First-principles data

Task: estimate the GGA-PBEsol result for Pt5Ti5Ge3Si2 (R3m) (+1.2% (0001) biaxial strain).
Answer: lattice parameter along the a axis 4.211 Å, c-axis lattice parameter 50.55 Å, density ρ 9.553 g/cm³, average nearest-neighbour interatomic distance 2.531 Å, minimum first-shell distance around Ti 2.500 Å and largest Ti–ligand distance in the first coordination shell 2.586 Å

Q: What does PBE+D3(BJ) give for MoTaS2Se2 (P-6m2)?
A: The lattice parameter along the a axis is 3.289 Å, the c-axis lattice parameter is 12.31 Å, the density ρ is 7.183 g/cm³, the average nearest-neighbour interatomic distance is 2.497 Å, the minimum first-shell distance around Mo is 2.529 Å and the largest Mo–ligand distance in the first coordination shell is 2.529 Å.

When Ge (P63/mmc) is measured, a = 3.986, c = 6.577 Å (nanostructure, synchrotron X-ray diffraction). When unstrained Ge (Fd-3m) is measured, the density is 5.323 g/cm³ (at STP).
Task: estimate the GGA-PBEsol result for lonsdaleite Ge (+0.5% strain applied along the [11-20] axis).
Answer: lattice parameter along the a axis 4.007 Å, c-axis lattice parameter 6.601 Å, density ρ 5.238 g/cm³, average nearest-neighbour interatomic distance 2.458 Å, minimum first-shell distance around Ge 2.458 Å and largest Ge–ligand distance in the first coordination shell 2.473 Å

Task: estimate the r²SCAN result for Pb4GeSn3 (P2) (+2% strain applied along the [001] axis).
Answer: lattice parameter along the a axis 6.575 Å, lattice constant b 6.615 Å, c-axis lattice parameter 6.817 Å, density ρ 7.044 g/cm³, average nearest-neighbour interatomic distance 2.812 Å and minimum first-shell distance around Pb 2.793 Å

Task: estimate the PBE+D3(BJ) result for GaIn3Se3S (P3m1) (-1.6% (0001) biaxial strain).
Answer: lattice parameter along the a axis 3.856 Å, c-axis lattice parameter 16.46 Å, density ρ 5.352 g/cm³, average nearest-neighbour interatomic distance 2.567 Å, minimum first-shell distance around S 2.529 Å and largest S–ligand distance in the first coordination shell 2.529 Å

Task: estimate the GGA-PBE result for GaAl3O6 (Cm) (+4.5% (010) biaxial strain).
Answer: lattice parameter along the a axis 12.64 Å, lattice constant b 2.928 Å, c-axis lattice parameter 5.978 Å, density ρ 3.811 g/cm³, average nearest-neighbour interatomic distance 1.842 Å and minimum first-shell distance around O 1.776 Å

Task: estimate the GGA-PBEsol result for AlCuAsCl (R3m) (-2.4% (0001) biaxial strain).
Answer: lattice parameter along the a axis 3.859 Å, c-axis lattice parameter 19.17 Å, density ρ 4.047 g/cm³, average nearest-neighbour interatomic distance 2.325 Å, minimum first-shell distance around Al 2.347 Å and largest Al–ligand distance in the first coordination shell 2.366 Å

When Al2SiO5 (Pnnm) is measured, a = 7.798, b = 7.903, c = 5.557 Å (298 K, diffraction, on the paper's own axes). When unstrained Al2SiO5 (andalusite, Pnnm) is measured, the density is 3.2 g/cm³.
Task: estimate the GGA-PBEsol result for Al2SiO5 (Pnnm) (+4.5% strain applied along the [001] axis).
Answer: lattice parameter along the a axis 7.652 Å, lattice constant b 7.848 Å, c-axis lattice parameter 5.835 Å, density ρ 3.072 g/cm³, average nearest-neighbour interatomic distance 1.716 Å and minimum first-shell distance around O 1.631 Å

Q: What does GGA-PBEsol give for a freestanding sheet of MoSSe?
A: The lattice parameter along the a axis is 3.204 Å, the lattice constant b is 5.541 Å, the average nearest-neighbour interatomic distance is 2.429 Å and the out-of-plane distance between the outermost atoms is 3.361 Å.

Q: What does GGA-PBEsol give for GeSiO4 (C2)?
A: The lattice parameter along the a axis is 8.908 Å, the lattice constant b is 5.037 Å, the c-axis lattice parameter is 8.431 Å, the density ρ is 2.892 g/cm³, the average nearest-neighbour interatomic distance is 1.687 Å and the conventional unit-cell parameter β is 90.83 deg.

Q: What does GGA-PBEsol give for Ni3Ru3ZrSc (P-4m2) (at 2.5 GPa)?
A: The lattice parameter along the a axis is 3.823 Å, the c-axis lattice parameter is 7.378 Å, the density ρ is 9.479 g/cm³, the average nearest-neighbour interatomic distance is 2.637 Å, the minimum first-shell distance around Ru is 2.630 Å and the largest Ru–ligand distance in the first coordination shell is 2.703 Å.

Task: estimate the PBE+D3(BJ) result for WSTe (P-6m2).
Answer: lattice parameter along the a axis 3.312 Å, c-axis lattice parameter 12.97 Å, density ρ 9.258 g/cm³, average nearest-neighbour interatomic distance 2.572 Å, minimum first-shell distance around Te 2.701 Å and largest Te–ligand distance in the first coordination shell 2.701 Å